Relaxed structures from a DFT study of Au on Y's site in YOF (R-3m)

They can include metastable forms and reference structures, such as a clean host or a free molecule. Learned potentials proposed many of the starting structures, and made any amorphous part.

A periodic cell (AuF22O22Y21, charge -2), relaxed in HSE06 with forces of up to 0.14 eV/Å left:
66
Lattice="7.5924 -6.5752 0 -7.5924 -2.1917 6.2998 -1.8981 -7.6711 -6.2998" pbc="T T T"
F 0.144 -8.882 -5.668
Y 3.829 -13.225 -4.577
Y 1.939 -9.899 -4.557
O -1.888 -7.766 -4.551
Y -1.873 -9.923 -4.535
O 0.091 -10.99 -3.983
O 3.819 -11.033 -3.989
O 1.909 -7.693 -4.004
O -1.883 -10.056 -2.376
O 0.009 -13.184 -2.258
O 1.945 -9.889 -2.324
O 5.685 -9.818 -2.35
O -3.884 -6.6 -2.253
O 0.114 -6.589 -2.255
Au -1.884 -6.885 -2.107
Y 3.813 -10.973 -1.728
Y -3.755 -10.934 -1.745
Y -0.01 -10.934 -1.733
Y -5.683 -7.73 -1.7
Y 1.908 -7.735 -1.721
Y 5.693 -7.679 -1.737
Y -0.035 -4.386 -1.703
F -5.64 -12.122 -0.715
F -1.904 -12.061 -0.682
F 1.89 -12.062 -0.677
F 3.744 -8.85 -0.699
F -7.587 -8.81 -0.662
F 1.938 -5.491 -0.685
F -0.031 -2.215 -0.687
F -3.982 -8.908 -0.58
F 0.193 -8.903 -0.579
F -1.908 -4.829 -0.359
F 5.523 -7.74 0.621
F -1.869 -14.17 0.655
F -0.026 -11.055 0.736
F -3.775 -11.044 0.738
F -5.75 -7.648 0.728
F 1.949 -7.643 0.727
F 3.826 -4.436 0.697
F -1.917 -7.624 0.842
F -3.962 -4.4 0.8
F 0.167 -4.39 0.76
Y -1.899 -12.088 1.748
Y -7.609 -8.821 1.734
Y -3.782 -8.772 1.724
Y -0.041 -8.752 1.717
Y 3.767 -8.809 1.756
Y -5.742 -5.493 1.777
Y -1.913 -5.512 1.778
Y 1.938 -5.496 1.79
O -1.902 -9.864 2.284
O 1.823 -9.866 2.326
O -7.61 -6.624 2.349
O -3.84 -6.589 2.345
O 0.026 -6.576 2.324
O 3.819 -6.609 2.341
O -1.938 -3.313 2.291
O -3.785 -8.796 4.023
O -0.022 -8.767 4.025
O -5.722 -5.486 4.037
O -1.888 -5.512 4.017
O -3.84 -2.238 3.994
Y -3.808 -6.594 4.577
Y 0.005 -6.577 4.577
Y -5.719 -3.303 4.576
F -1.893 -7.674 5.63

A periodic cell (AuF22O22Y21, charge -3, net moment 1 μB), relaxed in HSE06 with forces of up to 0.12 eV/Å left:
66
Lattice="7.5924 -6.5752 0 -7.5924 -2.1917 6.2998 -1.8981 -7.6711 -6.2998" pbc="T T T"
F 0.132 -8.907 -5.675
Y 1.954 -9.912 -4.562
Y 3.83 -13.208 -4.507
Y -1.868 -9.924 -4.537
O -1.877 -7.772 -4.512
O 1.953 -7.75 -4.051
O 0.095 -10.997 -3.983
O 3.852 -10.974 -4.024
O -1.883 -10.075 -2.375
O 5.695 -9.785 -2.366
O 0.431 -6.417 -2.354
O -0.013 -13.19 -2.262
O 3.407 -13.025 -2.343
O 1.956 -9.906 -2.32
Au -1.879 -6.978 -2.033
Y 3.846 -10.992 -1.752
Y -3.757 -10.935 -1.749
Y 0.008 -10.938 -1.739
Y -5.734 -7.734 -1.709
Y 1.954 -7.739 -1.734
Y 5.696 -7.675 -1.735
Y -0.061 -4.404 -1.728
F -5.638 -12.141 -0.71
F -1.89 -12.077 -0.69
F -7.61 -8.825 -0.658
F 3.773 -8.848 -0.684
F -0.031 -2.203 -0.684
F 1.783 -12.041 -0.575
F -3.981 -8.87 -0.612
F 0.173 -8.869 -0.63
F 2.04 -5.463 -0.574
F -1.905 -4.741 -0.334
F 5.549 -7.74 0.635
F -1.875 -14.183 0.652
F -3.753 -11.019 0.674
F -0.068 -10.964 0.738
F -5.752 -7.669 0.74
F 1.913 -7.681 0.706
F 3.883 -4.426 0.744
F -3.968 -4.418 0.794
F 0.174 -4.393 0.759
F -1.921 -7.623 0.854
Y -1.899 -12.063 1.732
Y -3.797 -8.774 1.715
Y -0.042 -8.752 1.704
Y 3.764 -8.824 1.747
Y -7.603 -8.797 1.794
Y -5.752 -5.489 1.772
Y -1.916 -5.508 1.771
Y 1.942 -5.506 1.78
O 1.818 -9.873 2.327
O -1.916 -9.837 2.283
O 3.77 -6.677 2.3
O -7.627 -6.56 2.295
O -3.843 -6.587 2.346
O 0.018 -6.576 2.318
O -1.938 -3.317 2.29
O -3.771 -8.791 4.017
O -0.022 -8.767 4.015
O -5.725 -5.488 4.044
O -1.891 -5.513 4.014
O -3.843 -2.267 3.999
Y -3.82 -6.602 4.58
Y -0.005 -6.582 4.581
Y -5.726 -3.31 4.58
F -1.894 -7.678 5.622

A periodic cell (AuF22O22Y21, charge -4), relaxed in HSE06 with forces of up to 0.19 eV/Å left:
66
Lattice="7.5924 -6.5752 0 -7.5924 -2.1917 6.2998 -1.8981 -7.6711 -6.2998" pbc="T T T"
F 0.144 -8.777 -5.674
Y -1.876 -9.955 -4.553
Y 1.999 -9.813 -4.569
Y 3.833 -13.168 -4.5
O -1.889 -7.676 -4.439
O 0.178 -10.852 -4.076
O 3.868 -10.953 -3.983
O 1.943 -7.638 -4.012
O -1.884 -11.671 -2.978
O -5.726 -9.87 -2.333
O 1.951 -9.855 -2.347
O 5.692 -9.79 -2.254
O -3.918 -6.482 -2.303
O 0.152 -6.491 -2.319
O 0.119 -13.18 -2.214
Au -1.9 -8.693 -1.994
Y -3.715 -10.982 -1.829
Y -0.046 -10.966 -1.805
Y 3.801 -10.985 -1.71
Y -5.614 -7.68 -1.72
Y 1.863 -7.678 -1.737
Y 5.701 -7.608 -1.687
Y -0.042 -4.426 -1.713
F -5.624 -12.03 -0.714
F -7.577 -8.754 -0.667
F 3.726 -8.775 -0.676
F 1.844 -11.956 -0.63
F 1.931 -5.406 -0.634
F -1.913 -5.252 -0.557
F -0.021 -2.13 -0.629
F -1.888 -11.973 -0.537
F -4.166 -8.906 -0.454
F 0.387 -8.924 -0.478
F 5.534 -7.631 0.622
F 0.064 -4.365 0.647
F -1.858 -14.121 0.653
F 1.934 -7.511 0.744
F -3.903 -4.37 0.743
F 3.867 -4.359 0.691
F -3.735 -10.986 0.755
F -0.041 -10.983 0.809
F -5.787 -7.536 0.769
F -1.914 -7.602 0.883
Y 3.72 -8.691 1.731
Y -1.892 -12.019 1.796
Y -7.621 -8.776 1.785
Y -3.785 -8.699 1.758
Y -0.043 -8.721 1.751
Y -5.736 -5.435 1.786
Y -1.835 -5.393 1.79
Y 1.854 -5.369 1.854
O -2.045 -3.183 2.188
O 1.837 -9.812 2.32
O 0.024 -6.582 2.317
O -3.845 -6.525 2.343
O 3.781 -6.535 2.317
O -1.914 -9.813 2.355
O -7.634 -6.542 2.357
O -0.01 -8.701 4.041
O -1.998 -5.525 4.032
O -3.8 -8.737 4.053
O -5.734 -5.421 4.052
Y 0.009 -6.385 4.544
Y -3.842 -6.554 4.6
Y -5.703 -3.214 4.589
F -1.873 -7.616 5.617

A periodic cell (AuF22O22Y21, charge +4), relaxed in HSE06 with forces of up to 0.33 eV/Å left:
66
Lattice="7.5924 -6.5752 0 -7.5924 -2.1917 6.2998 -1.8981 -7.6711 -6.2998" pbc="T T T"
F -0.103 -8.691 -5.483
Y 3.706 -13.166 -4.576
Y 1.826 -9.961 -4.452
Y -1.925 -9.907 -4.541
O 1.89 -14.227 -3.916
O 3.74 -11.098 -3.868
O -0.106 -10.963 -3.872
O 1.806 -7.556 -3.892
O -1.745 -7.578 -3.661
O 1.118 -6.603 -2.999
O -5.753 -9.903 -2.262
O -0.049 -13.161 -2.22
O 1.95 -9.866 -2.197
O 5.675 -9.812 -2.239
O -2.086 -9.576 -2.161
O -3.618 -6.916 -2.176
O 3.848 -6.624 -2.227
Y 3.853 -10.943 -1.67
Y -5.745 -7.773 -1.66
Au -1.928 -7.714 -1.744
Y 5.739 -7.636 -1.708
Y 0.054 -4.219 -1.722
Y -3.931 -10.973 -1.576
Y 0.061 -11.025 -1.645
Y 2.127 -7.753 -1.472
F -1.577 -5.767 -1.257
F -0.102 -8.421 -1.078
F 2.003 -12.117 -0.777
F -7.612 -8.771 -0.707
F -5.759 -12.045 -0.558
F -1.947 -11.907 -0.643
F 1.742 -5.542 -0.64
F 0.031 -2.2 -0.647
F -4.125 -8.982 -0.463
F 3.911 -8.796 -0.539
F -2.044 -7.702 0.349
F 0.088 -10.832 0.618
F -1.964 -14.277 0.712
F -5.787 -7.594 0.737
F -3.62 -4.486 0.652
F -0.14 -4.365 0.694
F 1.893 -7.724 0.767
F 5.837 -7.619 0.835
F 3.705 -4.394 0.776
F -3.949 -11.023 1
Y -7.65 -8.592 1.516
Y -1.968 -12.02 1.807
Y 0.042 -8.794 1.824
Y 3.833 -8.788 1.842
Y -3.754 -8.731 1.773
Y -5.665 -5.488 1.768
Y 1.837 -5.505 1.819
Y -1.907 -5.451 1.885
O 1.942 -9.899 2.316
O -1.868 -9.82 2.295
O -3.764 -6.603 2.341
O -0.063 -6.6 2.322
O -7.673 -6.504 2.327
O -1.855 -3.283 2.46
O 0.02 -8.765 4.035
O -5.667 -5.478 4.017
O -1.952 -5.489 4.105
Y -3.825 -6.619 4.605
Y -0.058 -6.572 4.585
Y -5.696 -3.309 4.59
F -1.938 -7.687 5.701

A periodic cell (AuF22O22Y21, charge +4), relaxed in DD-RSH-CAM with forces of up to 0.23 eV/Å left:
66
Lattice="7.5924 -6.5752 0 -7.5924 -2.1917 6.2998 -1.8981 -7.6711 -6.2998" pbc="T T T"
F 0.015 -8.673 -5.408
Y 3.694 -13.166 -4.594
Y 1.865 -10.061 -4.53
Y -1.884 -9.859 -4.498
O 3.783 -11.052 -3.98
O 1.884 -14.207 -3.89
O -0.067 -10.976 -3.88
O -1.9 -7.57 -3.731
O 1.555 -7.432 -3.648
O 0.666 -6.987 -2.83
O -5.745 -9.885 -2.259
O 2.009 -9.829 -2.303
O 5.693 -9.762 -2.253
O -3.975 -6.546 -2.258
O -0.082 -13.143 -2.193
O -1.896 -9.661 -2.158
Au -1.863 -7.777 -1.797
Y 3.86 -10.904 -1.719
Y 5.751 -7.6 -1.745
Y 0.02 -4.19 -1.678
Y -3.875 -10.933 -1.629
Y 0.062 -10.943 -1.613
Y -5.81 -7.75 -1.645
Y 2.174 -7.804 -1.356
F -1.64 -5.79 -1.415
F 1.694 -5.597 -0.762
F 1.915 -12.034 -0.673
F -7.644 -8.786 -0.7
F -5.695 -12.052 -0.588
F -2.036 -11.87 -0.58
F 0.081 -2.164 -0.627
F -4.079 -8.917 -0.529
F 0.335 -8.874 -0.534
F 3.935 -8.78 -0.526
F -1.904 -7.794 0.286
F -1.986 -14.251 0.631
F -3.546 -4.466 0.599
F -0.128 -4.355 0.678
F 3.676 -4.433 0.719
F 0.01 -11.07 0.763
F -5.808 -7.691 0.795
F 5.825 -7.614 0.813
F 2.032 -7.626 0.854
F -4.058 -10.85 1.152
Y -7.792 -8.581 1.481
Y -3.605 -8.667 1.674
Y -1.937 -11.993 1.796
Y 0.088 -8.798 1.753
Y -5.685 -5.508 1.754
Y 3.86 -8.759 1.855
Y 1.839 -5.493 1.858
Y -1.878 -5.4 1.871
O 1.973 -9.919 2.274
O -1.829 -9.784 2.27
O -3.736 -6.578 2.285
O -0.059 -6.597 2.292
O -7.679 -6.617 2.395
O -1.827 -3.238 2.456
O -3.789 -8.821 3.992
O 0.046 -8.772 4.016
O -5.674 -5.49 4.005
O -1.942 -5.466 4.064
Y -3.81 -6.609 4.545
Y -0.069 -6.581 4.542
Y -5.678 -3.311 4.548
F -1.965 -7.688 5.64

A periodic cell (AuF22O22Y21, charge +2), relaxed in DD-RSH-CAM with forces of up to 0.42 eV/Å left:
66
Lattice="7.5924 -6.5752 0 -7.5924 -2.1917 6.2998 -1.8981 -7.6711 -6.2998" pbc="T T T"
F -0.034 -8.78 -5.519
Y 3.664 -13.078 -4.78
Y 1.855 -9.818 -4.512
O -1.936 -7.658 -4.36
O -0.04 -10.988 -3.958
O 1.88 -7.569 -3.994
O 1.976 -14.165 -3.867
O 3.749 -11.071 -3.869
O -2.529 -7.351 -3.094
O 1.855 -9.769 -2.27
O 5.678 -9.764 -2.311
O -0.041 -13.2 -2.238
O -1.934 -9.888 -2.213
O -0.042 -6.53 -2.198
Au -1.255 -8.062 -1.881
Y 5.691 -7.618 -1.761
Y 0.048 -11.07 -1.737
Y -3.879 -10.957 -1.683
Y 3.817 -10.729 -1.656
Y -5.842 -7.825 -1.655
Y 1.993 -7.578 -1.743
Y -0.101 -4.341 -1.676
F 2.294 -12.279 -1.198
F -1.937 -12.015 -0.696
F 3.766 -8.695 -0.711
F 1.896 -5.48 -0.69
F -5.743 -12.029 -0.646
F -7.611 -8.803 -0.623
F -4.035 -8.796 -0.623
F 0.05 -8.797 -0.62
F -2.053 -5.257 -0.639
F -0.053 -2.175 -0.629
F 0.156 -11.12 0.557
F -1.943 -14.173 0.673
F 5.586 -7.655 0.672
F -5.824 -7.51 0.679
F -0.002 -4.386 0.704
F 3.749 -4.356 0.693
F -3.977 -4.289 0.716
F -3.833 -11.029 0.781
F 1.939 -7.624 0.755
F -1.897 -7.636 0.862
Y -7.519 -8.654 1.703
Y -3.745 -8.722 1.698
Y -1.951 -5.495 1.729
Y -0.049 -2.326 1.691
Y -1.926 -12.059 1.751
Y 3.762 -8.761 1.786
Y -0.021 -8.697 1.819
Y 1.884 -5.494 1.781
Y -5.737 -5.433 1.846
O -1.859 -9.873 2.258
O -3.86 -6.535 2.307
O -0.013 -6.521 2.334
O -1.921 -3.281 2.317
O 1.819 -9.831 2.361
O -7.643 -6.572 2.376
O -3.764 -8.722 3.973
O -1.965 -5.454 4.015
O -3.88 -2.248 3.997
O -0.044 -8.708 4.056
O -5.768 -5.458 4.053
Y -3.857 -6.526 4.544
Y -0.079 -6.512 4.571
Y -5.764 -3.298 4.601
F -1.958 -7.62 5.604

A periodic cell (AuF22O22Y21, charge +1, net moment 1 μB), relaxed in DD-RSH-CAM with forces of up to 0.11 eV/Å left:
66
Lattice="7.5924 -6.5752 0 -7.5924 -2.1917 6.2998 -1.8981 -7.6711 -6.2998" pbc="T T T"
F -0.055 -8.764 -5.57
Y 3.756 -13.135 -4.635
Y -1.925 -9.971 -4.625
Y 1.883 -9.848 -4.52
O 0.004 -10.978 -3.959
O 1.898 -7.637 -4.003
O 3.752 -11.002 -3.94
O -1.879 -7.694 -3.932
O 0.005 -13.194 -2.272
O -1.922 -9.916 -2.302
O 5.671 -9.811 -2.316
O -3.887 -6.514 -2.301
O 0.008 -6.539 -2.312
O 1.888 -9.809 -2.241
Au -1.136 -8.125 -2.223
Y 5.692 -7.633 -1.756
Y 0.057 -11.07 -1.711
Y -3.863 -10.955 -1.708
Y 3.831 -10.854 -1.66
Y -5.745 -7.768 -1.687
Y 2.007 -7.619 -1.743
Y -0.069 -4.353 -1.719
F -1.895 -12.071 -0.699
F 1.906 -12.065 -0.724
F -5.739 -12.035 -0.663
F -7.596 -8.781 -0.665
F 3.831 -8.706 -0.673
F 1.887 -5.488 -0.714
F -0.039 -2.2 -0.68
F -3.991 -8.855 -0.627
F -0.07 -8.73 -0.641
F -1.941 -5.249 -0.608
F -1.921 -14.305 0.722
F -3.8 -11.032 0.725
F -0.006 -10.953 0.668
F 1.896 -7.663 0.686
F -5.757 -7.62 0.706
F 5.757 -7.624 0.723
F 0.051 -4.371 0.706
F 3.785 -4.387 0.703
F -3.889 -4.316 0.719
F -1.918 -7.641 0.893
Y -1.926 -12.041 1.748
Y -7.528 -8.698 1.671
Y -3.764 -8.726 1.695
Y -1.935 -5.501 1.725
Y 3.765 -8.771 1.763
Y -0.046 -8.725 1.774
Y 1.901 -5.494 1.757
Y -5.733 -5.439 1.763
O -1.902 -9.874 2.299
O 1.847 -9.836 2.321
O -7.629 -6.568 2.312
O 3.821 -6.56 2.335
O -3.859 -6.533 2.306
O 0.007 -6.535 2.327
O -1.913 -3.283 2.3
O -3.774 -8.731 3.986
O -0.032 -8.737 4.027
O -5.751 -5.46 4.019
O -1.94 -5.468 4.014
O -3.85 -2.225 3.989
Y -3.837 -6.538 4.549
Y -0.044 -6.547 4.554
Y -5.74 -3.296 4.562
F -1.928 -7.648 5.631

A periodic cell (AuF22O22Y21), relaxed in DD-RSH-CAM with forces of up to 0.21 eV/Å left:
66
Lattice="7.5924 -6.5752 0 -7.5924 -2.1917 6.2998 -1.8981 -7.6711 -6.2998" pbc="T T T"
F -0.038 -8.764 -5.593
Y -1.918 -9.962 -4.63
Y 3.723 -13.11 -4.496
Y 1.888 -9.846 -4.526
O -0.007 -10.971 -3.968
O 3.785 -10.907 -4.009
O 1.901 -7.644 -4.004
O -1.846 -7.7 -3.95
O -4.021 -6.451 -2.372
O 0.009 -13.174 -2.28
O -1.928 -9.9 -2.309
O 1.882 -9.832 -2.251
O 5.682 -9.829 -2.307
O 0.011 -6.542 -2.318
Au -1.133 -8.12 -2.235
Y 0.054 -11.06 -1.719
Y 3.808 -11.001 -1.72
Y -3.863 -10.939 -1.712
Y -5.648 -7.683 -1.744
Y 2.004 -7.648 -1.741
Y 5.685 -7.647 -1.732
Y -0.071 -4.353 -1.72
F -1.886 -12.071 -0.697
F -5.721 -12.035 -0.66
F -7.594 -8.774 -0.668
F 3.823 -8.704 -0.664
F 1.896 -5.498 -0.705
F -0.034 -2.203 -0.673
F 1.842 -12.03 -0.626
F -3.984 -8.865 -0.613
F -0.089 -8.732 -0.641
F -1.907 -5.261 -0.591
F -1.909 -14.309 0.73
F -3.788 -10.989 0.703
F -0.038 -10.923 0.694
F 1.844 -7.691 0.66
F -5.736 -7.624 0.716
F 5.767 -7.626 0.737
F 0.057 -4.374 0.708
F 3.774 -4.373 0.726
F -3.872 -4.347 0.724
F -1.919 -7.645 0.9
Y 3.767 -8.785 1.744
Y -7.522 -8.697 1.654
Y -3.768 -8.728 1.695
Y -1.936 -5.502 1.73
Y -1.925 -12.031 1.755
Y -0.053 -8.734 1.782
Y 1.895 -5.502 1.757
Y -5.725 -5.442 1.773
O -1.916 -9.865 2.323
O 1.848 -9.839 2.321
O -7.612 -6.571 2.306
O 3.754 -6.624 2.26
O -3.852 -6.54 2.325
O 0.003 -6.544 2.336
O -1.896 -3.289 2.287
O -3.786 -8.744 3.996
O -0.024 -8.746 4.035
O -5.738 -5.459 4.035
O -1.93 -5.462 4.021
O -3.829 -2.224 3.979
Y -0.036 -6.556 4.572
Y -3.82 -6.548 4.565
Y -5.718 -3.279 4.562
F -1.936 -7.646 5.612

A periodic cell (AuF22O22Y21, charge -1, net moment 1 μB), relaxed in DD-RSH-CAM:
66
Lattice="7.5924 -6.5752 0 -7.5924 -2.1917 6.2998 -1.8981 -7.6711 -6.2998" pbc="T T T"
F 0.033 -8.803 -5.628
Y -1.914 -9.926 -4.601
Y 3.751 -13.123 -4.512
Y 1.9 -9.852 -4.542
O -1.885 -7.677 -4.203
O 0 -10.957 -3.974
O 3.806 -10.929 -4.018
O 1.9 -7.651 -4.008
O -3.985 -6.464 -2.36
O 0.007 -13.153 -2.274
O -1.948 -9.955 -2.312
O 1.909 -9.855 -2.311
O 5.686 -9.825 -2.309
O 0.061 -6.5 -2.298
Au -1.301 -8.021 -2.177
Y 0.035 -10.988 -1.722
Y 3.807 -10.993 -1.735
Y -3.847 -10.946 -1.727
Y -5.648 -7.667 -1.74
Y 1.939 -7.674 -1.736
Y 5.675 -7.652 -1.735
Y -0.053 -4.362 -1.715
F -5.694 -12.056 -0.693
F -1.907 -12.052 -0.706
F -7.595 -8.779 -0.666
F 3.777 -8.748 -0.69
F 1.914 -5.469 -0.685
F -0.027 -2.186 -0.668
F 1.85 -12.015 -0.638
F -4.002 -8.869 -0.6
F -1.907 -5.243 -0.581
F 0.19 -8.889 -0.53
F -1.888 -14.212 0.678
F -3.791 -10.991 0.71
F -0.052 -11.012 0.739
F 5.662 -7.689 0.684
F -5.743 -7.614 0.72
F 1.919 -7.622 0.716
F -3.875 -4.36 0.733
F 0.06 -4.367 0.717
F 3.782 -4.369 0.719
F -1.905 -7.655 0.865
Y -1.913 -12.04 1.749
Y 3.768 -8.772 1.737
Y -7.549 -8.718 1.692
Y -3.777 -8.739 1.707
Y -1.926 -5.502 1.727
Y -0.042 -8.736 1.76
Y -5.734 -5.452 1.769
Y 1.907 -5.486 1.768
O -1.916 -9.857 2.315
O 1.846 -9.843 2.311
O -7.615 -6.577 2.324
O -3.844 -6.553 2.319
O 3.778 -6.603 2.288
O 0.01 -6.545 2.326
O -1.912 -3.296 2.28
O -3.8 -8.755 4.007
O -0.024 -8.747 4.035
O -5.727 -5.455 4.028
O -1.921 -5.48 4.009
O -3.832 -2.214 3.973
Y -3.819 -6.562 4.561
Y -0.02 -6.552 4.571
Y -5.716 -3.272 4.561
F -1.926 -7.653 5.622

A periodic cell (AuF22O22Y21, charge -2), relaxed in DD-RSH-CAM with forces of up to 0.10 eV/Å left:
66
Lattice="7.5924 -6.5752 0 -7.5924 -2.1917 6.2998 -1.8981 -7.6711 -6.2998" pbc="T T T"
F 0.144 -8.88 -5.672
Y 3.821 -13.216 -4.583
Y 1.942 -9.9 -4.561
Y -1.872 -9.93 -4.535
O -1.888 -7.76 -4.531
O 0.099 -10.987 -3.988
O 3.822 -11.028 -3.991
O 1.904 -7.694 -4.005
O -1.883 -10.096 -2.387
O 0.012 -13.186 -2.263
O 1.941 -9.884 -2.329
O 5.685 -9.824 -2.347
O -3.893 -6.584 -2.265
O 0.121 -6.574 -2.268
Au -1.886 -6.906 -2.084
Y -3.756 -10.947 -1.75
Y 3.805 -10.964 -1.731
Y -0.01 -10.946 -1.737
Y -5.683 -7.726 -1.705
Y 1.908 -7.729 -1.722
Y 5.69 -7.681 -1.739
Y -0.028 -4.38 -1.707
F -5.64 -12.123 -0.719
F -1.905 -12.067 -0.677
F 1.89 -12.059 -0.677
F -7.586 -8.809 -0.663
F 3.742 -8.849 -0.702
F 1.941 -5.486 -0.688
F -0.03 -2.215 -0.691
F -4.007 -8.926 -0.569
F 0.218 -8.921 -0.567
F -1.907 -4.853 -0.367
F 5.522 -7.735 0.618
F -1.869 -14.168 0.654
F -0.027 -11.057 0.742
F -3.775 -11.046 0.744
F -5.751 -7.642 0.727
F 1.951 -7.638 0.729
F 3.826 -4.433 0.692
F -3.963 -4.397 0.799
F 0.168 -4.387 0.759
F -1.918 -7.629 0.891
Y -1.898 -12.086 1.747
Y -7.603 -8.81 1.726
Y -3.785 -8.771 1.733
Y -0.038 -8.752 1.728
Y 3.764 -8.807 1.753
Y -5.741 -5.489 1.775
Y -1.914 -5.508 1.784
Y 1.938 -5.493 1.788
O -1.902 -9.866 2.289
O 1.823 -9.865 2.326
O -7.613 -6.618 2.349
O -3.846 -6.585 2.346
O 0.031 -6.573 2.323
O 3.823 -6.609 2.336
O -1.946 -3.311 2.284
O -3.785 -8.795 4.025
O -0.023 -8.766 4.031
O -5.722 -5.48 4.036
O -1.888 -5.516 4.017
O -3.837 -2.235 3.989
Y -3.808 -6.592 4.573
Y 0.006 -6.572 4.573
Y -5.716 -3.297 4.57
F -1.893 -7.674 5.628

A periodic cell (AuF22O22Y21, charge -3, net moment 1 μB), relaxed in DD-RSH-CAM:
66
Lattice="7.5924 -6.5752 0 -7.5924 -2.1917 6.2998 -1.8981 -7.6711 -6.2998" pbc="T T T"
F 0.123 -8.901 -5.681
Y 1.957 -9.91 -4.57
Y 3.817 -13.198 -4.518
Y -1.867 -9.919 -4.532
O -1.874 -7.752 -4.448
O 1.955 -7.755 -4.057
O 0.103 -10.989 -3.991
O 3.865 -10.967 -4.028
O 3.386 -12.991 -2.377
O -1.883 -10.128 -2.384
O 5.694 -9.797 -2.363
O 0.455 -6.38 -2.384
O -0.007 -13.189 -2.269
O 1.96 -9.903 -2.329
Au -1.877 -7.113 -1.938
Y 3.835 -10.979 -1.76
Y -3.766 -10.945 -1.754
Y 0.015 -10.949 -1.743
Y -5.73 -7.727 -1.721
Y 1.947 -7.73 -1.74
Y 5.698 -7.676 -1.737
Y -0.048 -4.388 -1.734
F -5.642 -12.142 -0.716
F -1.888 -12.09 -0.684
F -7.604 -8.819 -0.666
F 3.773 -8.839 -0.694
F -0.031 -2.197 -0.686
F 1.772 -12.045 -0.568
F -4.023 -8.896 -0.594
F 0.211 -8.899 -0.614
F 2.056 -5.457 -0.566
F -1.906 -4.79 -0.356
F 5.558 -7.732 0.631
F -1.875 -14.191 0.652
F -3.749 -11.023 0.672
F -0.072 -10.963 0.748
F -5.759 -7.663 0.75
F 1.914 -7.675 0.708
F 3.893 -4.417 0.744
F -3.974 -4.406 0.791
F 0.173 -4.379 0.76
F -1.924 -7.638 0.932
Y -1.898 -12.053 1.721
Y -3.798 -8.768 1.72
Y 3.761 -8.818 1.737
Y -0.042 -8.75 1.709
Y -7.586 -8.784 1.786
Y -5.754 -5.483 1.769
Y -1.92 -5.506 1.769
Y 1.941 -5.499 1.77
O 1.816 -9.868 2.326
O -1.919 -9.847 2.293
O 3.771 -6.675 2.29
O -7.641 -6.554 2.294
O -3.855 -6.576 2.349
O 0.026 -6.565 2.32
O -1.945 -3.315 2.279
O -3.774 -8.792 4.013
O -0.023 -8.763 4.013
O -5.727 -5.481 4.044
O -1.892 -5.51 4.01
O -3.846 -2.262 3.986
Y -3.82 -6.599 4.575
Y -0.004 -6.577 4.577
Y -5.724 -3.303 4.574
F -1.896 -7.675 5.612

A periodic cell (AuF22O22Y21, charge -4), relaxed in DD-RSH-CAM with forces of up to 0.14 eV/Å left:
66
Lattice="7.5924 -6.5752 0 -7.5924 -2.1917 6.2998 -1.8981 -7.6711 -6.2998" pbc="T T T"
F 0.152 -8.781 -5.681
Y 2.001 -9.818 -4.571
Y 3.827 -13.166 -4.507
Y -1.873 -9.955 -4.544
O -1.888 -7.671 -4.453
O 0.178 -10.863 -4.078
O 3.872 -10.95 -3.989
O 1.944 -7.65 -4.013
O -1.883 -11.666 -2.973
O 1.948 -9.857 -2.351
O 5.692 -9.789 -2.255
O -3.955 -6.461 -2.318
O 0.187 -6.47 -2.332
O 0.115 -13.183 -2.221
Au -1.901 -8.662 -1.977
Y -3.715 -10.991 -1.833
Y -0.041 -10.977 -1.807
Y 3.797 -10.979 -1.715
Y -5.62 -7.684 -1.721
Y 1.867 -7.681 -1.737
Y 5.7 -7.607 -1.694
Y -0.036 -4.419 -1.721
F -5.621 -12.037 -0.719
F -7.573 -8.759 -0.67
F 3.725 -8.775 -0.678
F 1.839 -11.956 -0.628
F 1.933 -5.397 -0.632
F -0.021 -2.13 -0.622
F -1.887 -11.98 -0.539
F 0.406 -8.929 -0.465
F -1.909 -5.219 -0.546
F -4.189 -8.908 -0.439
F -1.855 -14.117 0.649
F 5.527 -7.633 0.613
F 1.94 -7.515 0.748
F -3.91 -4.369 0.742
F 0.066 -4.359 0.653
F 3.869 -4.357 0.685
F -3.738 -10.993 0.76
F -0.042 -10.984 0.818
F -5.792 -7.531 0.775
F -1.914 -7.603 0.931
Y 3.72 -8.695 1.727
Y -1.892 -12.015 1.792
Y -7.615 -8.772 1.781
Y -3.788 -8.701 1.763
Y -0.041 -8.724 1.757
Y -5.741 -5.434 1.785
Y -1.839 -5.402 1.793
Y 1.86 -5.382 1.849
O -2.043 -3.19 2.189
O 1.838 -9.812 2.323
O 0.028 -6.577 2.318
O -3.856 -6.525 2.346
O 3.784 -6.546 2.315
O -1.915 -9.816 2.355
O -7.64 -6.537 2.354
O -0.008 -8.707 4.042
O -1.995 -5.524 4.03
O -3.827 -2.201 3.963
O -3.801 -8.738 4.054
O -5.732 -5.417 4.052
Y 0.007 -6.392 4.54
Y -3.843 -6.559 4.595
Y -5.702 -3.212 4.587
F -1.877 -7.62 5.612
